formula & space group & method & remark & result & experimental value \\
\hline
orthorhombic intermetallic Sr$_{2}$Pt & Pnnm & r2SCAN & - & states at Fermi level with spin-orbit coupling 0.24 per eV per atom & - \\
rhombohedral intermetallic ScCoNi$_{2}$Ga$_{4}$ & R-3m & r2SCAN & - & site moments (Co) 1.18 μB; site moments (Ni) 0.16 μB & - \\
Ti4In3Ga & P4/mmm & r2SCAN & - & field gradient Vzz (Ga) -9.04 ×10²¹ V/m²; field gradient's asymmetry (Ga) 0.02; quadrupole coupling size (Ga) 37.4 MHz; highest NQR line (Ga) 18.7 MHz & - \\
tetragonal intermetallic Pd$_{6}$PtCu$_{2}$ & P4$_{2}$/mnm & r2SCAN & - & net moment 0.23 μB per atom & - \\
SrC8 & P6/mmm & r2SCAN & - & reflectance (450 nm) 50 %; reflectance (550 nm) 55 %; reflectance (633 nm) 61 %; reflectance (650 nm) 63 % & - \\
triclinic BaFe(BO$_{3}$)$_{2}$ & P-1 & r2SCAN+U & - & bulk over shear modulus 2.53; longitudinal sound speed 5.86 km/s; transverse sound speed 2.98 km/s; mean sound speed 3.34 km/s; Debye temperature 433 K; minimum lattice thermal conductivity 1.2 W/(m K) & - \\
tetragonal strontium zirconium oxide (SrZrO$_{3}$) & P4/mbm & r2SCAN & - & shear modulus 97.8 GPa; Young's modulus 243 GPa; Poisson ratio 0.24; density 5.40 g/cm³; hydrostatic bulk modulus 155 GPa; universal anisotropy index 0.14 & SrZrO3 (Pnma): Poisson's ratio 0.25, density 5.48 g/cm³, bulk modulus 157 GPa (powder, quoted from McKnight et al. and Knight and Bull); SrZrO3 (perovskite, Pnma): Young's modulus 170 GPa \\
thallium uranium chloride (Tl3UCl6) & P2_1/c, #14 & r2SCAN+U & - & nearest neighbours (U–Cl) 2.77 Å; nearest neighbours (Tl–Cl) 3.13 Å & - \\
hexagonal hafnium vanadium germanide (HfV$_{6}$Ge$_{6}$) & P6/mmm & r2SCAN & - & colour CIELAB (L*) 75; colour CIELAB (a*) 1; colour CIELAB (b*) 3; colour CIELAB (C*) 3 & - \\
rhombohedral ZrNb(PO$_{4}$)$_{3}$ & R3c & r2SCAN & - & electron mass (in the ab plane) 3.8 m_e; electron mass (along c) 3.2 m_e & - \\
rhombohedral barium molybdenum oxide (Ba$_{3}$MoO$_{6}$) & R-3 & r2SCAN & - & elastic constant (C15) 6.5 GPa & - \\
hexagonal chromium molybdenum nitride (CrMoN$_{2}$) & P6$_{3}$/mmc & r2SCAN & metallic, and in good metals electrons carry most of the heat & bulk over shear modulus 1.64; longitudinal sound speed 8.01 km/s; transverse sound speed 4.64 km/s; mean sound speed 5.15 km/s; Debye temperature 724 K; minimum lattice thermal conductivity 2.1 W/(m K) & - \\